First-principles data

When Y4Te3Se4 (C2/m) is calculated with hybrid DFT (HSE06), the calculated bandgap is 2.07 eV.
When distrontium cerate (Pbam) is calculated with hybrid DFT (HSE06), the calculated bandgap is 4.18 eV.
When Zn15BeO16 (Cm) is calculated with DFT-LDA, the calculated bandgap is 1.02 eV.
We ran DFT (r2SCAN) on Dy2HfO5 (C2/c) (remark: 4f levels left out) and found that its calculated bandgap is 3.96 eV.
When BaIr2Si2 (P21/c) is calculated with DFT (r2SCAN), the calculated bandgap is 0.00 eV.
We ran G0W0 with spin-orbit coupling on Bi3AlS6 (P21/m) and found that its calculated bandgap is 1.74 eV.
We ran DFT (r2SCAN) on TaNb3 (Pm-3n) and found that its calculated bandgap is 0.00 eV.
As measured, HfSe3 (P21/m) has a band gap of 1.02 eV. We ran G0W0 with spin-orbit coupling on HfSe3 (P21/m) and found that its calculated bandgap is 1.09 eV.
In experiments on Mg2SiO4 (Pnma), the band gap is 7.8 eV (forsterite). When forsterite (Mg2SiO4) (Pnma) is calculated with hybrid DFT (HSE06), the calculated bandgap is 6.73 eV.
We ran GW (G₀W₀@HSE06) on In2SnTe (I-42d) (start: HSE06) and found that its calculated bandgap is 0.23 eV.
When MoO3 (orthorhombic, Pnma) is measured, the band gap is 3.03 eV (powder, UV-vis diffuse reflectance). We ran hybrid DFT (HSE06) on β′-molybdenum trioxide (P21/c) and found that its calculated bandgap is 2.83 eV.
In the lab, SiC (P63mc) shows a band gap of 3.2 eV (2H). When wurtzite silicon carbide is calculated with DD-RSH-CAM, the calculated bandgap is 3.44 eV.
We ran hybrid DFT (HSE06) on Cd31TiO16Te16 (C2) and found that its calculated bandgap is 0.00 eV.
We ran hybrid DFT (HSE06) on Bi3AsTe6 (Pm) and found that its calculated bandgap is 0.91 eV.
When KNd2CuS4 (Cmcm) is calculated with DD-r2SCANH (remark: 4f levels left out), the calculated bandgap is 2.21 eV.
When PbTi15O32 (P-4m2) is calculated with r2SCANh, the calculated bandgap is 3.45 eV.
In experiments on Bi4O7 (P-1), the band gap is 1.89 eV (optical gap quoted from earlier work). We ran hybrid DFT (HSE06) on Bi4O7 (P-1) and found that its calculated bandgap is 2.17 eV.
In the lab, CuScO2 (phase not stated) shows a band gap of 3.5 eV. We ran hybrid DFT (HSE06) on 2H-copper scandium oxide (P63/mmc) and found that its calculated bandgap is 3.67 eV.
When Rb2CuVS4 (Fddd) is calculated with DD-RSH-CAM with spin-orbit coupling, the calculated bandgap is 3.56 eV.
When MgZn2(AsO4)2 (P21/c) is calculated with hybrid DFT (HSE06), the calculated bandgap is 4.93 eV.
We ran hybrid DFT (HSE06) on CoCu3Si8P12 (P1) and found that its calculated bandgap is 0.94 eV.
We ran GW (G₀W₀@HSE06) on Hg3CdTe4 (P-43m) (start: HSE06) and found that its calculated bandgap is 0.43 eV.
When BaMg2Ga2N4 (Cm) is calculated with DD-r2SCANH with spin-orbit coupling, the calculated bandgap is 3.62 eV.
When Y4ZrSi3 (P-31m) is calculated with DFT (PBEsol), the calculated bandgap is 0.00 eV.
When ScBe3As3 (R-3) is calculated with r2SCAN+rVV10, the calculated bandgap is 0.17 eV.
When LiAgGa2Te4 (I-4) is calculated with r2SCAN+rVV10, the calculated bandgap is 1.54 eV.
When MgBe7Sn8As16 (I-4) is calculated with r2SCANh, the calculated bandgap is 1.46 eV.
When CdIn4Sb4Se (R3m) (start: HSE06) is calculated with GW (G₀W₀@HSE06), the calculated bandgap is 0.31 eV.
We ran hybrid DFT (HSE06) on LuAgSe2 (P212121) and found that its calculated bandgap is 2.01 eV.
We ran hybrid DFT (HSE06) on Mg56TiSi7N48 (F222) and found that its calculated bandgap is 2.76 eV.
We ran hybrid DFT (HSE06) on NaGeSbO5 (C2/c) and found that its calculated bandgap is 4.18 eV.
We ran r2SCAN+rVV10 on TlBrCl (Fmm2) and found that its calculated bandgap is 1.99 eV.